Computed values

Compound & Symmetry & Case & observed & Functional & Remark & Result \\
\hline
BiSbSe3 & - & sheet & - & RPBE & - & formation energy -0.3 eV/atom \\
Zr2Ti3N5 & I4/mmm & - & - & DFT-r2SCAN & - & formation energy -1.9 eV/atom \\
ordered Zr$_{0.75}$Ti$_{0.25}$N & No. 166 & [1$\bar{1}$00], [0001] shear strain component = +3.6% & - & DFT-PBE & - & mean nearest-neighbour (NN) spacing 2.227 Å; shortest Zr–X distance (X in the first shell) 2.255 Å; maximum distance from Zr to its first-shell neighbors 2.322 Å \\
MoReS$_{6}$ & No. 83 & at 6 gigapascals & - & r²SCAN+SOC & - & density of states N(E) averaged over approximately E$_{F}$ ± 0.2 eV 0.321 states/eV per atom \\
Ba$_{3}$Ti$_{2}$SnO$_{9}$ & No. 38 & - & - & rigid-ion Morse (force field) & doubtful & mean atomic volume 13 Å^3/atom \\
hcp Nb & No. 194 & - & - & DFT-PBE & - & density of states N(E) averaged over approximately E$_{F}$ ± 0.2 eV 1.415 states/eV per atom; mean Fermi velocity ⟨v$_{F}$⟩ 4.606 10⁵ m/s; energy relative to the body-centred cubic (bcc) structure 291.9 meV per atom \\
o-HfO$_{2}$ & No. 29 & - & HfO2 (phase not stated): band gap = 5.68 eV & DFT-PBE & doubtful & calculated energy gap 4.3 eV \\
ZnGeN$_{2}$ & No. 160 & using the ZnSiN$_{2}$ cell parameters & unstrained ZnGeN2 (Pna21): highest zone-centre phonon = 785.9 cm⁻¹ (single crystal, polarized micro-Raman) & DFT-PBE & without LO-TO splitting & highest-frequency Γ mode without LO–TO splitting 830 cm^-1 \\